Calculated properties

DFT-r2SCAN predicts that hexagonal TaLiSe2 (P63/mmc) (on the lattice of LiTaS2) (remark: without LO-TO splitting) has a highest zone-center phonon of 493 cm⁻¹.

DFT-r2SCAN predicts that monoclinic ZnCu2SiSSe3 (Cm) has a formation energy of -0.53 eV per atom.

AK13 gives trigonal Al3Ga2InAs6 (P3m1) (-1.6% uniaxial strain along [11-20]) a calculated smallest direct gap of 1.413 eV.

DFT-HSE06 gives tetragonal CuPd2Hf (I4/mmm) (remark: doubtful: it includes the strain energy of another functional's geometry) a formation energy of -0.76 eV per atom.

r2SCAN+rVV10 predicts that rhombohedral PbSrCl6 (R-3m) has a calculated smallest direct gap of 1.375 eV.

HISS+SOC predicts that monoclinic C4H9Cl2F3O3PSeSb (P21/c) has a calculated smallest direct gap of 5.020 eV and a hole mass (harmonic mean over directions) of 3.201 m_e.

DFT-PBEsol gives cubic ZnCa2Ge (Fm-3m) a lowest optical phonon at the zone centre (negative if imaginary) of 96.59 cm⁻¹.

DFT-PBEsol gives tetragonal V2C (I4/mcm) a formation energy of -0.41 eV per atom. Experiment gives V2C (phase not stated) a formation enthalpy of -35.4 kcal/mol (298 K).

DFT-PBEsol gives orthorhombic HfY3N4 (Cmmm) a volume of 13.4 Å³ per atom.

GW (G₀W₀@PBE) gives B1 PbS (-0.5% biaxial strain in the (110) plane) a calculated smallest direct gap of 0.737 eV. Measurements on unstrained PbS (rocksalt, Fm-3m) find a smallest direct gap of 0.41 eV (300 K).

DFT-HSE06 predicts that tetragonal SnInNaTe4 (I-4) has a density of 4.641 g/cm³, a mean distance to the nearest neighbour of 2.819 Å, a lattice constant a of 6.949 Å, a lattice constant c of 11.37 Å and a mean distance from the Na site to its 4 nearest neighbours of 3.131 Å.

MACE-MPA-0 (machine-learned potential) gives cubic Mn4N (Pm-3m) (-0.8% uniaxial strain along [111]) an energy relative to the unstrained cell of 0.493 meV/atom and a uniaxial stress, positive in tension of -1.896 GPa.

B3LYP gives brannerite-type V2ZnO6 (C2/m) a calculated smallest direct gap of 3.897 eV. When it is measured, the smallest direct gap is 2.6 eV (powder, diffuse reflectance).

DFT-HSE06 gives trigonal CdSiSe (P3m1) (at 1 GPa) a density of states within about 0.2 eV of the Fermi level of 0.286 states/eV per atom and a mean Fermi velocity of 8.982 10⁵ m/s.

DFT-PBEsol predicts that rhombohedral RuLiO3 (R-3m) has a volume of 12.0 Å³ per atom.

DFT-PBEsol gives tetragonal Ga6NiLi (P4/mmm) a lowest optical phonon at the zone centre (negative if imaginary) of 57.01 cm⁻¹.

DFT-PBEsol gives monoclinic ordered Cd0.625Zn0.375S0.875Te0.125 (Cm) a formation energy of -0.62 eV per atom.

DFT-r2SCAN gives trigonal ordered NaNbSe1.5S0.5 (P3m1) a bulk modulus of 73 GPa.

r2SCAN-L predicts that rhombohedral VMgO3 (R-3) (spins ferromagnetic) has a calculated band gap of 0.00 eV.

DFT-r2SCAN gives Ti5TaRu6 (Cmmm) a calculated band gap of 0.00 eV.

HSEsol predicts that 4H-Ge (P63/mmc) (+3% uniaxial strain along [0001]) has a calculated band gap of 0.33 eV.

DFT-r2SCAN gives monoclinic Ge2Bi2S5 (Cm) an electron effective mass of 0.33 electron masses.

BEEF-vdW gives orthorhombic Pt5PdFe3Mn (Pmm2) (remark: not the ground state) a magnetic moment of 1.51 μB per atom.

DFT-r2SCAN gives orthorhombic AlGaTl3Sb5 (Imm2) (+0.8% biaxial strain in the (010) plane) a density of states within about 0.2 eV of the Fermi level of 0.046 states/eV per atom, an energy relative to the unstrained cell of 1.056 meV/atom and a mean in-plane stress, positive in tension of 0.622 GPa.